KPt₃P [P4/nmm, no. 129] was studied in r2SCAN, where its energy of formation equals -0.44 eV/atom.
AlV2O4 [I41/amd] was studied in r2SCAN+U, where its largest atomic moment equals 1.83 μB and its size of the spin polarisation at Fermi level equals 0.0 %.
Co4P [P213] was studied in r2SCAN, where its density equals 8.37 g/cm³, its energy above competing phases equals 138 meV/atom, its cohesive energy equals 4.59 eV/atom and its states at Fermi level equals 1.08 per eV per atom.
Within r2SCAN, CsAuS [Cmcm] (no spin) is found to have a volume of 34.0 Å³/atom.
Ca6Au2N3Cl [P-3m1] was studied in r2SCAN, where its density equals 4.99 g/cm³, its energy above competing phases equals 12 meV/atom and its cohesive energy equals 4.13 eV/atom.
Cs₂SrSn₄ [Cmcm, no. 63] was studied in r2SCAN, where its net moment equals 0.00 μB/atom.
AcCuNb₂O₇ [P4/mmm, no. 123] was studied in HSE06, where its calculated least direct gap equals 2.48 eV.
Within r2SCAN, BaLa₂S₄ [I4̄2d, no. 122] is found to have a volume of 25.7 Å³/atom.
cubic perovskite KUO₃ was studied in PBE, where its energy of formation equals -2.90 eV/atom. As measured, KUO3 (Pm-3m) has a formation enthalpy of -1522.9 kJ/mol (powder, 298.15 K, solution calorimetry).
Ti₃Ni [Pm3̄n, no. 223] was studied in r2SCAN, where its volume equals 14.9 Å³/atom.
Within HSE06, AlTeI₇ [P1̄, no. 2] is found to have a calculated least direct gap of 2.19 eV.
Within r2SCAN, TiTc₂ [I4/mmm, no. 139] is found to have a volume of 14.6 Å³/atom.
tetragonal MoSi₂ was studied in r2SCAN, where its bulk modulus equals 220 GPa. Experimentally, it has a bulk modulus of 210 GPa.
IrPt2B2 [P63/mmc] was studied in r2SCAN, where its shear modulus equals 24 GPa and its Young's modulus equals 69 GPa.
YF₃ [P6₃/mmc, no. 194] was studied in HSE06, where its calculated band gap equals 7.15 eV.
Within HSE06, CoAlSb₂Se₆ [P2₁/m, no. 11] is found to have a calculated band gap of 1.03 eV.
MnThN₃ [Pm3̄m, no. 221] was studied in r2SCAN, where its energy of formation equals -0.92 eV/atom.
Nb3SBr7 [P3m1] was studied in HSE06+D3, where its energy of formation equals -1.12 eV/atom.
Within r2SCAN, LiMn₂CuP₂ [P4₂22, no. 93] is found to have a density of 4.41 g/cm³, an energy above competing phases of 10 meV/atom and a cohesive energy of 3.68 eV/atom.
Within PBEsol, NiAs-type TiTe is found to have an energy of formation of -0.69 eV/atom.
Within r2SCAN, PbMnO(BO3) [Pnma] is found to have a largest atomic moment of 3.25 μB, a magnetisation of 0.54 T and a lead of parallel spins over the best other order of 3 meV per magnetic atom.
Within HSEsol, Cs₂RbSbBr₆ [Fm3̄m, no. 225] is found to have a volume of 42.2 Å³/atom.
Within r2SCAN+U, LiLa₂MnO₆ [Fm3̄m, no. 225] (remark: the magnetic order is undecided) is found to have a largest atomic moment of 2.50 μB, a magnetisation of 0.21 T, a size of the spin polarisation at Fermi level of 99 % and a lead of parallel spins over the best other order of 1 meV per magnetic atom.
Within HSE06, BiPtBr [P2₁3, no. 198] is found to have a calculated band gap of 0.00 eV.
NaCuTe [P-43m] was studied in r2SCAN, where its density equals 4.37 g/cm³, its energy above competing phases equals 236 meV/atom and its cohesive energy equals 2.79 eV/atom.
Within r2SCAN, CuNi₂O₄ [P1̄, no. 2] is found to have a net moment of 0.00 μB/atom.
Nd₆Mn₄P₄O₇ [P4̄m2, no. 115] was studied in r2SCAN (remark: 4f moments left out), where its largest atomic moment equals 3.66 μB, its magnetisation equals 0.00 T and its lead of parallel spins over the best other order equals -515 meV per magnetic atom.
Mg₃Zr₄Al₉ [R3m, no. 160] (non-spin-polarized) was studied in r2SCAN, where its density equals 3.93 g/cm³, its cohesive energy equals 4.19 eV/atom and its states at Fermi level equals 0.24 per eV per atom.
β-BaHf(PO₄)₂ was studied in r2SCAN, where its net moment equals 0.00 μB/atom.
Within HSE06, MnFeO3 [Cc] is found to have an energy of formation of -1.80 eV/atom.
Tl₂Te₃ [C2/c, no. 15] was studied in HSEsol, where its volume equals 32.4 Å³/atom. Experimentally, Tl2Te3 (Cc) has a volume of 32.91 Å³/atom (diffraction).
Within r2SCAN, Ho6RuAu2 [P-62m] (remark: 4f levels left out) is found to have a calculated band gap of 0.00 eV.